DFT results

## PtCrO2 in R-3m
LDA results
remark: not the ground state
theoretical VBM–CBM gap: 0.0 eV

## NbWCo4 in P-6m2
PBEsol results
theoretical VBM–CBM gap: 0.0 eV

## MgSn5O6 in Pm, pressure: 5 GPa
TASK results
theoretical minimum direct band gap: 1.587 eV

## Ga3PAs2 in Cc
MACE-MPA-0 (machine-learned potential) results
formation energy per atom: -0.4 eV/atom

## ordered LiCl0.75Br0.25 in C2/m, biaxial ε∥ = -1.5%, (001) plane
HSE06@PBE results
theoretical minimum direct band gap: 6.890 eV

## OsSbS in P21/c
HSE06@PBE results
theoretical VBM–CBM gap: 1.9 eV
experiment: band gap 1.2 eV (powder, 300 K, handbook value)

## Rh in Fm-3m
LDA (VWN) results
electronic DOS in a window of about ±0.2 eV centered on the Fermi energy: 1.269 states/eV per atom
Fermi velocity averaged over the Fermi surface: 6.221 10⁵ m/s
direction-averaged Drude plasma frequency: 10.24 eV
product of resistivity and electron mean free path, averaged over directions: 3.212 10⁻¹⁶ Ω m²
experiment: plasma energy 5.19 eV (from infrared Drude fit, optical); Rh (Fm-3m): product of resistivity and mean free path 4.5 10⁻¹⁶ Ω m² (film, by Fuchs' model, Fuchs-Sondheimer fit of resistivity against thickness)

## HfB (hafnium monoboride) in Fm-3m, with the lattice vectors of HfC
PBEsol results
isotropic Poisson ratio (VRH): 0.312
polycrystalline longitudinal sound velocity: 5.861 km s⁻¹
polycrystalline transverse sound velocity: 3.064 km s⁻¹
θD from elastic constants: 442.7 K

## TaSi4C5 in P3m1
r²SCAN results
electronic DOS in a window of about ±0.2 eV centered on the Fermi energy: 0.245 states/eV per atom

## EuY2Pt3Ge3 in Imm2
PBE+U results
net spin moment: 0.8 μB/atom

## Hf2SnSiO8 in I-4m2, biaxial ε∥ = -3%, (001) plane
LDA results
theoretical VBM–CBM gap: 3.4 eV

## TaMoIr3Co3 in Pm
PBE results
mean Ta-site bond distance (CN = 12): 2.687 Å

## beta-LiAl in Fd-3m
PBEsol results
electronic DOS in a window of about ±0.2 eV centered on the Fermi energy: 0.183 states/eV per atom
Fermi velocity averaged over the Fermi surface: 5.594 10⁵ m/s

## ThCr2Si2-type BaCo2As2, AFM, alternating (001) planes
PBE results
theoretical VBM–CBM gap: 0.0 eV
experiment: BaCo2As2 (I4/mmm): band gap 0 eV (metallic, no gap)

## TaNbW2Se8 in Pm
PET-OMAD-S (machine-learned potential) results
remark: without LO-TO splitting
highest optical phonon frequency at Γ: 278 cm^-1

## MoTi2N3 in P-3m1
PBE results
average volume per atom: 10 Å3/atom

## Pb4Ta2O9 in P-3m1
MACE-MPA-0 (machine-learned potential) results
lowest q = 0 optical phonon frequency ν_opt (minus sign if imaginary): -144.9 cm^-1

## ZrTaCoSi2 in I-4m2, -3% biaxial (001) strain at constant perpendicular cell length
PET-OMat-S (machine-learned potential) results
strain energy per atom: 35.69 meV per atom
average in-plane stress (tensile positive): -13.14 GPa

## ZrS (zirconium monosulfide) in P4/nmm, biaxial ε∥ = +2%, (100) plane
PET-MAD-S 1.6 (machine-learned potential) results
average volume per atom: 19 Å3/atom
experiment: unstrained ZrS (P4/nmm): volume 19.88 Å³/atom (diffraction)

## Re3FeSi4 in R3
revPBE results
electronic DOS in a window of about ±0.2 eV centered on the Fermi energy: 0.583 states/eV per atom

## CoNi3Si8 in Pm-3m, biaxial ε∥ = +1.6%, (110) plane
PBEsol results
remark: doubtful
electronic DOS in a window of about ±0.4 eV centered on the Fermi energy: 0.189 states/eV per atom

## Al3PAs2 in P3m1, pressure: 4 GPa
PBEsol results
relative volume change: -4.605 %

## ordered PtSi0.25Ge0.75 in Pm, biaxial ε∥ = -0.5%, (010) plane
PBEsol results
theoretical VBM–CBM gap: 0.0 eV

## Al4Sb3Bi in P-4m2
PW91 results
electron effective mass: 0.05 m_e